Simulation summary

Within r²SCAN+rVV10, KTi12Sn2Bi4Sb8 (P6/mmm, no. 191) is found to have a volume of 24 Å³/atom.
TmTaC2 (Pnma, no. 62) was studied in r2SCAN, where its volume equals 13 Å³/atom.
Pd5Ag6Sb (P4/mmm) was studied in r2SCAN, where its volume equals 16 Å³/atom.
CuMg(SO4)F (P-1) was studied in r2SCAN, where its volume equals 12 Å³/atom.
Within r2SCAN, vanadyl arsenate (Cc, no. 9) is found to have a volume of 12 Å³/atom. Measurements on VO(AsO4) (P21/c) find a volume of 11.92 Å³/atom (298 K, diffraction).
Within LDA, AuAl (P21/m) is found to have a volume of 17 Å³/atom.
Within HSE06, NaCl-type barium sulfide is found to have a volume of 33 Å³/atom. Experiment gives it a volume of 32.58 Å³/atom (diffraction).
Within r2SCAN, AgCu2O4 (C2/m, no. 12) is found to have a volume of 11 Å³/atom.
Within r2SCAN, Ba8Bi2O11 (P21/c) is found to have a volume of 20 Å³/atom.
Within r2SCAN, Ce4Tc7Ge6 (Im-3m, no. 229) is found to have a volume of 18 Å³/atom.
Within r2SCAN, Cu3Pb (P4/nmm) is found to have a volume of 17 Å³/atom.
TaIrAs (Pnma) was studied in r2SCAN, where its volume equals 16 Å³/atom.
Tl2HfO3 (Pnma, no. 62) was studied in r²SCAN+rVV10, where its volume equals 21 Å³/atom.
Within r²SCAN+rVV10, RbSnGeSiP3 (I4/m, no. 87) is found to have a volume of 28 Å³/atom.
KTlGa2S4 (C2/c) was studied in r²SCAN+rVV10, where its volume equals 25 Å³/atom.
Within r2SCAN, NaLaRuH6 (F-43m, no. 216) is found to have a volume of 11 Å³/atom.